DFT results

PBE+D3(BJ) gives trigonal InGaSeTe [P3m1] a lattice constant a of 4.049 Å, a lattice constant c of 16.71 Å, a density of 5.474 g/cm³, a mean distance to the nearest neighbour of 2.642 Å and a mean spacing of the layers of 8.357 Å. PBE+D3(BJ) predicts that trigonal NbReS<sub>3</sub>Te [P3m1] has a lattice constant a of 3.279 Å and a lattice constant c of 12.09 Å. PBEsol gives B incorporated on the N sublattice (next to 2 Hf, 2 Ti and 2 Zr) in orthorhombic HfZr<sub>2</sub>TiN<sub>2</sub> [Amm2] (1-in-8 replacement) a lattice constant a of 3.234 Å, a lattice constant b of 7.658 Å, a lattice constant c of 7.221 Å, a mean distance from the doped site to its 6 nearest neighbours of 2.290 Å and a change in volume per atom of 1.800 %. PBE gives monoclinic Sb<sub>4</sub>SeTe<sub>5</sub> [Cm] a lattice constant a of 21.17 Å, a lattice constant b of 4.287 Å, a lattice constant c of 7.426 Å, a density of 5.975 g/cm³, a mean distance to the nearest neighbour of 2.981 Å and a β of the conventional cell of 96.87 °. PBE predicts that Cu incorporated on the Zn sublattice in trigonal CdHgZnS<sub>3</sub> [P3m1] (+2% biaxial strain in the (0001) plane (indexed on the ordered cell), 1 in 4) has a lattice constant a of 4.170 Å, a lattice constant c of 9.854 Å, a mean distance from the doped site to its 4 nearest neighbours of 2.409 Å and a change in volume per atom of -0.669 %. rev-vdW-DF2 gives α-PbO [P4/nmm] a lattice constant a of 4.033 Å, a lattice constant c of 5.038 Å, a density of 9.048 g/cm³, a mean distance to the nearest neighbour of 2.341 Å and a mean spacing of the layers of 5.038 Å. Experiment gives it a = 3.97, c = 5.02 Å (α, tetragonal) and a density of 9.13 g/cm³ (α). PBE+D3(BJ) gives Sb incorporated on the Te sublattice in rhombohedral PtTe [R-3m] (7.14% Sb-doped) a lattice constant a of 3.965 Å, a lattice constant c of 19.63 Å, a mean distance from the doped site to its 3 nearest neighbours of 2.611 Å and a change in volume per atom of -0.151 %. PBE gives GeSi7 [C2/m] a lattice constant a of 15.58 Å, a lattice constant b of 7.791 Å and a lattice constant c of 5.507 Å. PBEsol gives monoclinic CdZn<sub>4</sub>S<sub>4</sub>Se [Cm] a lattice constant a of 6.723 Å, a lattice constant b of 3.887 Å, a lattice constant c of 16.16 Å, a density of 4.614 g/cm³, a mean distance to the nearest neighbour of 2.349 Å and a mean distance from Se to its 4 nearest neighbours of 2.420 Å. PBEsol predicts that trigonal In<sub>2</sub>GaAs<sub>3</sub> [P3m1] has a lattice constant a of 4.205 Å, a lattice constant c of 10.33 Å, a density of 5.503 g/cm³, a mean distance to the nearest neighbour of 2.542 Å and a shortest distance between two atoms of 2.450 Å. PBEsol predicts that Cl substituting for O (next to 2 Ge and 1 Sn) in GeSnO4 [Cmmm] (1 in 16) has a lattice constant a of 6.456 Å, a lattice constant b of 6.858 Å, a lattice constant c of 3.139 Å, a mean distance from the doped site to its 3 nearest neighbours of 2.420 Å and a change in volume per atom of 7.285 %. PBEsol predicts that Sn incorporated on the Al sublattice in trigonal In<sub>2</sub>GaAlN<sub>4</sub> [P3m1] (1-in-4 replacement) has a lattice constant a of 3.365 Å, a lattice constant c of 11.03 Å, a mean distance from the doped site to its 4 nearest neighbours of 2.133 Å and a change in volume per atom of 2.860 %. PBEsol predicts that tetragonal YBi<sub>2</sub>O<sub>4</sub>Br [P4/mmm] has a lattice constant a of 3.863 Å and a lattice constant c of 9.098 Å. When it is measured, a = 3.868, c = 9.144 Å (diffraction). PBE+D3(BJ) predicts that NbWSSe3 [P3m1] has a lattice constant a of 3.321 Å and a lattice constant c of 12.46 Å. PBEsol gives Cl incorporated on the N sublattice in orthorhombic Hf<sub>3</sub>AlN [Cmcm] (1-in-6 replacement) a lattice constant a of 3.327 Å, a lattice constant b of 11.31 Å, a lattice constant c of 8.870 Å, a mean distance from the doped site to its 6 nearest neighbours of 2.421 Å and a change in volume per atom of 2.290 %. r²SCAN predicts that orthorhombic CaBi<sub>2</sub>O<sub>4</sub> [Imma] has a lattice constant a of 6.878 Å, a lattice constant b of 7.074 Å and a lattice constant c of 9.811 Å. r2SCAN+rVV10 gives I incorporated on the Se sublattice (next to 3 W) in trigonal TaWS<sub>2</sub>Se<sub>2</sub> [P3m1] (1-in-8 replacement) a lattice constant a of 3.325 Å, a lattice constant c of 12.61 Å, a mean distance from the doped site to its 3 nearest neighbours of 2.759 Å and a change in volume per atom of 0.027 %. PBE+D3(BJ) gives Bi incorporated on the Se sublattice (site 2 of 7) in trigonal W<sub>4</sub>SSe<sub>7</sub> [P3m1] (1-in-21 replacement) a lattice constant a of 3.262 Å, a lattice constant c of 25.77 Å, a mean distance from the doped site to its 3 nearest neighbours of 2.894 Å and a change in volume per atom of 1.257 %. LDA predicts that Cl substituting for S in Li2SrGeS4 [I-42m] (under +0.8% of biaxial strain in the (001) plane, 25% Cl) has a lattice constant a of 6.503 Å, a lattice constant c of 7.702 Å, a mean distance from the doped site to its 3 nearest neighbours of 2.519 Å and a change in volume per atom of 2.213 %. r²SCAN gives As incorporated on the S sublattice (next to 2 Mo and 1 Re) in orthorhombic MoReS<sub>2</sub>Te<sub>2</sub> [Imm2] (1-in-8 replacement) a lattice constant a of 7.028 Å, a lattice constant b of 7.370 Å, a lattice constant c of 10.31 Å, a mean distance from the doped site to its 3 nearest neighbours of 2.480 Å and a change in volume per atom of 0.278 %. r²SCAN gives Ag substituting for In in InAu2Bi [P-6m2] (25% Ag) a lattice constant a of 4.416 Å, a lattice constant c of 5.657 Å, a mean distance from the doped site to its 6 nearest neighbours of 2.906 Å and a change in volume per atom of -1.254 %. r²SCAN predicts that orthorhombic TaWO<sub>4</sub> [Cmmm] has a lattice constant a of 7.027 Å, a lattice constant b of 7.066 Å and a lattice constant c of 2.766 Å. PBE+D3(BJ) predicts that Cr incorporated on the W sublattice in trigonal WMoS<sub>2</sub>Se<sub>2</sub> [P3m1] (1-in-4 replacement) (remark: doubtful) has a lattice constant a of 3.202 Å, a lattice constant c of 12.41 Å, a mean distance from the doped site to its 6 nearest neighbours of 2.393 Å and a change in volume per atom of -1.051 %. PBE gives Sb incorporated on the Ge sublattice in beta-Ge<sub>3</sub>N<sub>4</sub> (1-in-12 replacement) a lattice constant a of 8.232 Å, a lattice constant c of 3.163 Å, a mean distance from the doped site to its 4 nearest neighbours of 2.052 Å and a change in volume per atom of 3.527 %.